Simulation summary

PBEsol run on LiFe₆In₃Sb₃ [P6̄m2, hexagonal] finished: calculated density = 8.306 g/cm3, ⟨d_NN⟩ = 2.636 Å, cell length a = 5.308 Å, lattice parameter c = 8.619 Å, mean Fe-site bond distance (CN = 10) = 2.658 Å
PBEsol run on Zr₂CSi [R3̄m, rhombohedral] finished: calculated density = 5.859 g/cm3, ⟨d_NN⟩ = 2.424 Å, cell length a = 3.306 Å, lattice parameter c = 19.99 Å, mean Zr-site bond distance (CN = 3) = 2.299 Å
PBEsol run on Ba₂ZrSnS₆ [P4/mmm, tetragonal] finished: calculated density = 4.524 g/cm3, ⟨d_NN⟩ = 2.694 Å, cell length a = 4.997 Å, lattice parameter c = 9.953 Å, mean S-site bond distance (CN = 2) = 2.495 Å
r2SCAN run on Nb₂GeAs [P6₃/mmc, hexagonal] finished: calculated density = 7.651 g/cm3, ⟨d_NN⟩ = 2.593 Å, cell length a = 3.711 Å, lattice parameter c = 12.13 Å, mean Ge-site bond distance (CN = 6) = 2.560 Å
PBEsol run on In₃GaN₂As₂ [Pmm2, orthorhombic] finished: calculated density = 6.186 g/cm3, ⟨d_NN⟩ = 2.250 Å, cell length a = 3.694 Å, unit cell dimension b = 3.878 Å, lattice parameter c = 11.10 Å, mean N-site bond distance (CN = 4) = 2.186 Å
PBE run on WCrO₆ [P4/n, tetragonal] finished: calculated density = 4.852 g/cm3, ⟨d_NN⟩ = 1.726 Å, cell length a = 4.968 Å, lattice parameter c = 9.203 Å, mean Cr-site bond distance (CN = 5) = 1.757 Å
PBEsol run on Hf3V5N8 [Pmm2] finished: calculated density = 9.852 g/cm3, ⟨d_NN⟩ = 2.080 Å, cell length a = 2.909 Å, unit cell dimension b = 10.47 Å, lattice parameter c = 4.991 Å, mean V-site bond distance (CN = 6) = 2.087 Å
PBEsol run on InGaN₂ [P4̄m2, tetragonal] finished: calculated density = 6.628 g/cm3, ⟨d_NN⟩ = 2.014 Å, cell length a = 3.337 Å, lattice parameter c = 4.783 Å, mean N-site bond distance (CN = 4) = 2.056 Å
PBE run on TaVO₄ [Cmmm, orthorhombic], spins antiparallel between neighbouring (001) planes finished: calculated density = 7.266 g/cm3, ⟨d_NN⟩ = 2.002 Å
PBE run on BN [F4̄3m, cubic] finished: calculated density = 3.459 g/cm3, ⟨d_NN⟩ = 1.570 Å, cell length a = 3.626 Å, mean N-site bond distance (CN = 4) = 1.570 Å; vs experimental value: density 3.487 g/cm³ (c-BN, 298 K), a = 3.615 Å (zincblende, 298 K)
PBE run on NbTaO₄ [Cmmm, orthorhombic] finished: calculated density = 7.789 g/cm3, ⟨d_NN⟩ = 2.031 Å, cell length a = 7.029 Å, unit cell dimension b = 7.036 Å, lattice parameter c = 2.913 Å, mean Ta-site bond distance (CN = 6) = 2.049 Å
LDA run on CoNiSnSi [P4mm, tetragonal] finished: calculated density = 8.282 g/cm3, ⟨d_NN⟩ = 2.338 Å, cell length a = 3.209 Å, mean Sn-site bond distance (CN = 6) = 2.533 Å
PBEsol run on Mg₃SnO [Pm3̄m, cubic] finished: calculated density = 4.210 g/cm3, ⟨d_NN⟩ = 2.351 Å, cell length a = 4.343 Å, mean Mg-site bond distance (CN = 2) = 2.171 Å
PBE+D3(BJ) run on CdSCl [P2₁/m, monoclinic] finished: calculated density = 4.464 g/cm3, ⟨d_NN⟩ = 2.520 Å, cell length a = 4.060 Å, unit cell dimension b = 4.723 Å, lattice parameter c = 7.086 Å, mean Cd-site bond distance (CN = 2) = 2.569 Å
r2SCAN run on In [I4̄3d, cubic], (001)-plane biaxial strain: -1% finished: calculated density = 7.250 g/cm3, ⟨d_NN⟩ = 3.170 Å, shortest bond length from In to its first coordination sphere = 3.170 Å, longest In–X distance (X = first-shell neighbor) = 3.205 Å, perpendicular strain ε_⊥ along the (001) normal = 1.147 %; vs experimental value: unstrained In (face-centred tetragonal, I4/mmm): density 7.3 g/cm³ (293.2 K)
PBE run on fcc Ca [Fm-3m], -3% uniaxial strain along [001] finished: calculated density = 1.582 g/cm3, ⟨d_NN⟩ = 3.877 Å, shortest bond length from Ca to its first coordination sphere = 3.877 Å, longest Ca–X distance (X = first-shell neighbor) = 3.962 Å, average strain perpendicular to the loading direction = 1.352 %; vs experimental value: unstrained Ca (α, Fm-3m): density 1.55 g/cm³ (300 K)
PBEsol run on Mn₃Rh₃Sn₂ [P4mm, tetragonal] finished: calculated density = 10.10 g/cm3, ⟨d_NN⟩ = 2.653 Å, cell length a = 3.970 Å, lattice parameter c = 7.417 Å, mean Rh-site bond distance (CN = 12) = 2.762 Å
PBEsol run on L10 CoPt [P4/mmm] finished: calculated density = 16.34 g/cm3, ⟨d_NN⟩ = 2.623 Å, cell length a = 2.654 Å, lattice parameter c = 3.664 Å, mean Co-site bond distance (CN = 12) = 2.633 Å; vs experimental value: a = 2.691, c = 3.684 Å (diffraction); CoPt (phase not stated): density 15.7 g/cm³ (X-ray density)
PBE run on Cs₃GaP₂ [C2/c, monoclinic] finished: calculated density = 3.118 g/cm3, ⟨d_NN⟩ = 2.890 Å, cell length a = 13.49 Å, unit cell dimension b = 9.791 Å, lattice parameter c = 8.848 Å, β angle of the conventional unit cell = 104.9 °
PBEsol run on HfNbN2 [P-6m2] finished: calculated density = 11.46 g/cm3, ⟨d_NN⟩ = 2.209 Å, cell length a = 3.021 Å, lattice parameter c = 5.492 Å, mean Hf-site bond distance (CN = 6) = 2.242 Å
r2SCAN run on MgTaInC [P6̄m2, hexagonal] finished: calculated density = 8.397 g/cm3, ⟨d_NN⟩ = 2.410 Å, cell length a = 3.225 Å, lattice parameter c = 14.58 Å, mean Ta-site bond distance (CN = 3) = 2.132 Å
PBEsol run on TiN [P6₃/mmc, hexagonal] finished: calculated density = 5.329 g/cm3, ⟨d_NN⟩ = 2.131 Å, cell length a = 2.940 Å, lattice parameter c = 5.151 Å, mean Ti-site bond distance (CN = 6) = 2.131 Å; vs experimental value: TiN (cubic, Fm3m, Fm-3m): density 5.388 g/cm³ (theoretical (X-ray) density)
r2SCAN run on rocksalt VC [Fm3̄m, cubic], (001)-plane biaxial strain: -2% finished: calculated density = 6.044 g/cm3, ⟨d_NN⟩ = 2.033 Å, shortest bond length from C to its first coordination sphere = 2.033 Å, longest C–X distance (X = first-shell neighbor) = 2.093 Å, perpendicular strain ε_⊥ along the (001) normal = 0.903 %; vs experimental value: unstrained VC (Fm-3m): density 5.77 g/cm³ (specific gravity)
PBE run on GeZr₂O₆ [P3̄m1, trigonal] finished: calculated density = 6.092 g/cm3, ⟨d_NN⟩ = 2.123 Å, cell length a = 3.569 Å, lattice parameter c = 8.674 Å, mean Ge-site bond distance (CN = 8) = 2.118 Å
PBEsol run on La2NiO4 [I4/mmm] finished: calculated density = 6.861 g/cm3, ⟨d_NN⟩ = 2.178 Å, cell length a = 3.913 Å, lattice parameter c = 12.66 Å, mean Ni-site bond distance (CN = 4) = 1.957 Å; vs experimental value: a = 3.876, c = 12.683 Å (diffraction); La2NiO4 (Fmmm): density 7.02 g/cm³ (powder, 298 K, from literature cell parameters, X-ray density)
PBE run on Co₂PtNi₉ [P4/mmm, tetragonal] finished: calculated density = 10.27 g/cm3, ⟨d_NN⟩ = 2.479 Å, cell length a = 3.575 Å, lattice parameter c = 10.64 Å, mean Co-site bond distance (CN = 12) = 2.495 Å
PBE run on InPb₃ [Fm3̄m, cubic] finished: calculated density = 9.838 g/cm3, ⟨d_NN⟩ = 3.430 Å, cell length a = 7.922 Å, mean In-site bond distance (CN = 8) = 3.430 Å
PBEsol run on BiPb2NbO6 [Amm2] finished: calculated density = 8.040 g/cm3, ⟨d_NN⟩ = 2.063 Å, cell length a = 8.020 Å, unit cell dimension b = 6.329 Å, lattice parameter c = 6.610 Å, mean Bi-site bond distance (CN = 6) = 2.326 Å
PBEsol run on LiLaAg₄Ge₄ [P4mm, tetragonal] finished: calculated density = 7.154 g/cm3, ⟨d_NN⟩ = 2.678 Å, cell length a = 4.243 Å, lattice parameter c = 11.19 Å, avg. 1NN shell distance (Ag site) = 2.612 Å
r²SCAN+D3(BJ) run on InB₇N₈ [P6̄m2, hexagonal] finished: calculated density = 2.941 g/cm3, ⟨d_NN⟩ = 1.584 Å, cell length a = 2.744 Å, lattice parameter c = 26.20 Å, mean In-site bond distance (CN = 3) = 1.584 Å
rVV10 run on LuPbAsI2 [P-6m2] finished: calculated density = 5.410 g/cm3, ⟨d_NN⟩ = 3.067 Å, cell length a = 4.577 Å, lattice parameter c = 12.03 Å, mean Lu-site bond distance (CN = 3) = 2.643 Å
PBEsol run on Mn₃Al [I4/mmm, tetragonal] finished: calculated density = 6.643 g/cm3, ⟨d_NN⟩ = 2.531 Å, cell length a = 3.761 Å, lattice parameter c = 6.779 Å, mean Al-site bond distance (CN = 12) = 2.574 Å